DFT results

Task: estimate the DFT (PBEsol) result for B2 TiRu.
Answer: density ρ 8.764 g cm⁻³, average distance from each atom to its closest neighbor 2.637 Å, cell parameter a 3.045 Å and mean Ti-site bond distance (CN = 8) 2.637 Å
In experiments on it, a = 3.067 Å (diffraction).

Q: What does GFN1-xTB (tight binding) give for Ti (No. 191) (pressure: 12 GPa) (remark: without LO-TO splitting)?
A: The highest-frequency Γ mode without LO–TO splitting is 315 cm-1.

Task: estimate the LDA (VWN) result for Mg3ZnO4 (Pm-3m) (-1% biaxial strain in the (001) plane).
Answer: electron effective mass m* 0.28 m₀

Task: estimate the DFT (PBEsol) result for TiCuAg2 (No. 156) (remark: without LO-TO splitting).
Answer: highest-frequency Γ mode without LO–TO splitting 245 cm-1

Task: estimate the DFT (r2SCAN) result for RhAgCu2 (P4/mmm).
Answer: bulk modulus B_0 169 GPa

Q: What does DFT (PBEsol) give for MoTa (No. 129) (remark: without LO-TO splitting)?
A: The highest-frequency Γ mode without LO–TO splitting is 264 cm-1.

Q: What does GLLB-SC give for rock-salt SrO (No. 225) (under biaxial strain of -0.5% in the (111) plane) (remark: doubtful)?
A: The harmonic average of the effective mass of holes over crystal directions is 1.329 m₀.

Task: estimate the SevenNet-0 (machine-learned potential) result for B1 CdO (under biaxial strain of -0.75% in the (111) plane).
Answer: lowest Γ-point phonon frequency excluding acoustic modes (imaginary reported as negative) 241.1 cm-1

Q: What does DFT (PBEsol) give for CsCaH3 (Pm-3m) (remark: without LO-TO splitting)?
A: The highest-frequency Γ mode without LO–TO splitting is 1047 cm-1.

Q: What does DFT (PBE) give for rock-salt RbH?
A: The volume per atom is 27.7 Å3/atom.
Experiment gives it a volume of 27.35 Å³/atom (298 K, diffraction).

Task: estimate the HSE06@PBE result for hexagonal GaN (under biaxial strain of -1.5% in the (0001) plane).
Answer: theoretical band gap 3.29 eV
Experimentally, unstrained GaN (2H, P63mc) has a band gap of 3.39 eV (direct).

Q: What does DFT-LDA give for ZnCaSbF (No. 129) (remark: without LO-TO splitting)?
A: The highest-frequency Γ mode without LO–TO splitting is 285 cm-1.